Computed values

Mg3BN3 (P63/m) by DFT (r2SCAN) => net magnetization 0.00 Bohr magnetons per atom
lithium copper gold oxide (Li2CuAuO4) (Fmmm) by DFT (r2SCAN) => V/N 11.3 A^3/atom
K2AgMnCl6 (P21/c) by DFT (PBE) => calculated electronic band gap 0.32 eV
Zr4Co3Ni2Al3 (Amm2) by r2SCAN+rVV10 => formation energy -0.46 eV/atom
K2NaFeF6 double perovskite by DFT (PBE) => formation energy -2.62 eV/atom
intermetallic MnOsIr3 (Cm) by DFT (r2SCAN) => formation energy -0.12 eV/atom
Li2AlF5 (P-3) by DFT (r2SCAN) => ρ 3.03 g/cm³, decomposition energy (negative if stable) 39 meV per atom, cohesive energy per atom 4.90 eV/atom
cesium tin oxide (Cs2Sn2O3) (I2_13) by r2SCAN+rVV10 => ρ 5.18 g/cm³, decomposition energy (negative if stable) -47 meV per atom, cohesive energy per atom 4.06 eV/atom [measured: Cs2Sn2O3 (orthorhombic, Pnma): density 4.84 g/cm³]
rubidium magnesium fluoride (Rb2MgF6) (P2/m) by PBE0 => calculated direct gap Eg^dir 5.06 eV, ρ 3.07 g/cm³
thallium gallium tin selenide (TlGaSnSe4) (I222) by DFT (r2SCAN) => V/N 31.2 A^3/atom
intermetallic Li5Cd2Pb2 (P-3m1) by DFT (r2SCAN) => V/N 19.6 A^3/atom
lithium chromium vanadium fluoride (LiCrVF6) (P-31c) by DFT (r2SCAN) => V/N 10.6 A^3/atom
RbReO4 (I-42m) by optB86b-vdW => V/N 21.0 A^3/atom
BaMn2SbP (I4mm) by DFT (r2SCAN) => formation energy -0.87 eV/atom
Hg2HfI5Cl (P1) by vdW-DF3-opt2 => V/N 38.4 A^3/atom
Eu2SiSe4 (P2_1) by the Hubbard-I limit (on PBEsol, with multiplets scaled to measurement) => valence of the f ion in the Hubbard-I limit 2